DFT results

r²SCAN gives CaTiN<sub>2</sub> in #122 a V/N of 14.3 Å³ per atom. Experimentally, CaTiN2 (Pmmn) has a volume of 13.41 Å³/atom (293 K, diffraction).

r²SCAN predicts that Ti<sub>2</sub>MoAl in #51 has a V/N of 16.1 Å³ per atom.

r²SCAN predicts that BeGa<sub>2</sub>SiN<sub>4</sub> in #121 has a V/N of 9.8 Å³ per atom.

r2SCAN+U gives Lu<sub>6</sub>CoV<sub>5</sub>O<sub>22</sub>(O<sub>2</sub>) in #44 a V/N of 13.0 Å³ per atom.

r²SCAN gives TmCuO<sub>2</sub> in #13 a V/N of 13.8 Å³ per atom.

r²SCAN predicts that HgCdNb2O7 in Ima2 has a V/N of 13.0 Å³ per atom.

r2SCAN+rVV10 predicts that Sr<sub>9</sub>Bi<sub>2</sub>Te<sub>6</sub> in #115 has a V/N of 38.4 Å³ per atom.

r²SCAN gives Tl<sub>2</sub>In<sub>3</sub>Re<sub>5</sub>O<sub>20</sub> in #12 a V/N of 17.8 Å³ per atom.

r²SCAN gives Sr<sub>2</sub>CoRuO<sub>6</sub> in #12 a V/N of 11.9 Å³ per atom.

r²SCAN predicts that Ca<sub>2</sub>As<sub>2</sub>O<sub>7</sub> in #4 has a V/N of 14.3 Å³ per atom.

r²SCAN gives MnFe6Si in Cmmm a V/N of 11.6 Å³ per atom.

r2SCAN+rVV10 gives CsSe<sub>4</sub>S<sub>5</sub> in #1 a V/N of 31.6 Å³ per atom.

r2SCAN+rVV10 predicts that SrPdSn<sub>2</sub>O<sub>6</sub> in #65 has a V/N of 13.0 Å³ per atom.

r²SCAN predicts that Ag<sub>2</sub>Hg<sub>2</sub>In in #164 has a V/N of 21.2 Å³ per atom.

r²SCAN gives NaRhS<sub>2</sub> in #166 a V/N of 17.6 Å³ per atom.

r2SCAN+rVV10 predicts that TiSi<sub>2</sub>N<sub>4</sub> in #164 has a V/N of 10.2 Å³ per atom.

r²SCAN gives Y<sub>3</sub>IrSn<sub>2</sub> in #62 a V/N of 26.2 Å³ per atom.

HSE gives Bi<sub>4</sub>Si<sub>3</sub>O<sub>11</sub>(O<sub>2</sub>) in #5 a V/N of 14.6 Å³ per atom.

r²SCAN predicts that Ba<sub>7</sub>EuZr<sub>2</sub>Ti<sub>6</sub>O<sub>24</sub> in #160 has a V/N of 13.4 Å³ per atom.

r²SCAN predicts that antifluorite Mg<sub>2</sub>C has a V/N of 13.3 Å³ per atom.

r²SCAN gives Sr<sub>5</sub>Si<sub>2</sub>N<sub>6</sub> in #15 a V/N of 16.6 Å³ per atom.

r²SCAN predicts that Cs<sub>2</sub>CuMnSe<sub>2</sub>S<sub>2</sub> in #43 has a V/N of 31.1 Å³ per atom.

r2SCAN+rVV10 predicts that Ga<sub>4</sub>SbP<sub>3</sub> in #31 has a V/N of 21.9 Å³ per atom.

r²SCAN predicts that CaNiO3 in Pnma has a V/N of 10.1 Å³ per atom.